{"compound": "ZnTl2SnSb4", "space_group": "I-42m", "method": "MACE-MPA-0 (machine-learned potential)", "remark": "without LO-TO splitting", "highest zone-center phonon frequency [cm-1]": 164}
{"compound": "Mo6B3C", "space_group": "Amm2", "method": "HSE06", "remark": "without LO-TO splitting", "highest zone-center phonon frequency [cm-1]": 604}
{"compound": "cubic AlSb", "method": "PBEsol", "remark": "without LO-TO splitting", "highest zone-center phonon frequency [cm-1]": 312, "measured": "highest zone-centre phonon = 319 cm⁻¹ (infrared reststrahlen reflectivity)"}
{"compound": "PtTe2", "space_group": "Pnnm", "method": "PET-OMat-S (machine-learned potential)", "remark": "without LO-TO splitting", "highest zone-center phonon frequency [cm-1]": 155}
{"compound": "CrGe", "space_group": "P213", "method": "HSE06", "remark": "doubtful; without LO-TO splitting", "highest zone-center phonon frequency [cm-1]": 232}
{"compound": "PdPt2Pb2", "space_group": "R-3m", "method": "HSE06", "remark": "without LO-TO splitting", "highest zone-center phonon frequency [cm-1]": 143}
{"compound": "InAl2N3", "space_group": "P-3m1", "method": "PBEsol", "remark": "without LO-TO splitting", "highest zone-center phonon frequency [cm-1]": 701}
{"compound": "Mg2SnSiN4", "space_group": "I-42m", "system": "uniaxial [100] strain of -1.5%", "method": "PBEsol", "remark": "without LO-TO splitting", "highest zone-center phonon frequency [cm-1]": 776}